{"formula": "Sr4Al6O12S", "sg": "I-43m", "xc": "r²SCAN", "ΔE_f [eV/atom]": -3.2}
{"formula": "NaSrP", "sg": "F-43m, cubic", "xc": "r²SCAN", "ΔE_f [eV/atom]": -1.0}
{"formula": "Sc2S3", "sg": "C2/m, monoclinic", "xc": "r²SCAN", "ΔE_f [eV/atom]": -2.2, "lab value": "Sc2S3 (Fddd): formation enthalpy = -1171.5 kJ/mol (298 K)"}
{"formula": "ordered Rb0.5Li0.5Cl", "sg": "Cmcm, orthorhombic", "xc": "r²SCAN", "ΔE_f [eV/atom]": -2.2}
{"formula": "BaRh2Ge2", "sg": "I4/mmm, tetragonal", "xc": "r²SCAN", "ΔE_f [eV/atom]": -0.8}
{"formula": "beta-Si3N4", "xc": "HSE06", "ΔE_f [eV/atom]": -1.2, "lab value": "formation enthalpy = -828 kJ/mol (powder, 298.15 K, fluorine combustion calorimetry)"}
{"formula": "α-ThC2", "xc": "r²SCAN", "ΔE_f [eV/atom]": -0.4, "lab value": "formation enthalpy = -117.2 kJ/mol (monoclinic, 298 K)"}
{"formula": "Ba3AlO5", "sg": "I4/mcm", "xc": "r²SCAN", "ΔE_f [eV/atom]": -2.8}
{"formula": "CaGe4O9", "sg": "C2, monoclinic", "xc": "r²SCAN", "ΔE_f [eV/atom]": -2.1}
{"formula": "HfNb2C2", "sg": "R-3m, rhombohedral", "xc": "r²SCAN", "ΔE_f [eV/atom]": -0.8}
{"formula": "Nb3Mn3C", "sg": "Fd-3m, cubic", "xc": "PBEsol", "ΔE_f [eV/atom]": -0.3}
{"formula": "ludwigite (Mg2FeO2(BO3))", "xc": "r2SCAN+U", "ΔE_f [eV/atom]": -2.6}
{"formula": "monoclinic LaBiOS2", "xc": "r2SCAN+rVV10", "ΔE_f [eV/atom]": -2.0}
{"formula": "Sb3AsTe3", "sg": "R-3m", "xc": "r²SCAN", "ΔE_f [eV/atom]": -0.1}
{"formula": "Mn3O4", "sg": "I41/amd, tetragonal", "xc": "HSE06", "ΔE_f [eV/atom]": -2.0, "lab value": "formation enthalpy = -1387.8 kJ/mol (298 K)"}
{"formula": "V3O7(OH)", "sg": "P21/m, monoclinic", "xc": "r2SCAN+rVV10", "ΔE_f [eV/atom]": -2.3}